DFT results

Ni₈Zn₇AgO₁₆ (space group R-3m) by r2SCAN+U → bulk modulus B0 198 GPa
GaSrGe (space group P6₃/mmc) by r2SCAN+rVV10 → surface energy for the energetically favored orientation and termination 0.74 J/m^2
Cu₂Sr₄O₇(111) surface (space group C2/m) by r²SCAN → specific surface energy 0.68 J/m^2
iron monoxide (space group I4/mmm) by r2SCAN+U → largest atomic magnetic moment 3.37 Bohr magnetons, magnetisation μ0M 0.00 T, lowest energy among non-FM spin configurations, referenced to FM -59 meV per magnetic atom; vs experiment: FeO (Fm-3m): ordered moment = 4.03 μB (for Fe, for the composition Fe₀.₉₉O, at 8 K, by neutron diffraction, on a powder)
AgCa₂O₂Br₂ (space group I4/mmm) by r2SCAN+rVV10 → net spin moment 0.00 Bohr magnetons per atom
ZrGe (space group Pnma) by r2SCAN+rVV10 → net spin moment 0.00 Bohr magnetons per atom
CdAg₂SiTe₂Se₂ (space group C2) by HSE06 → computed band gap Eg 1.57 eV
ordered InTe₀.₅Se₀.₅ (space group Pm) by r²SCAN → bulk modulus B0 17 GPa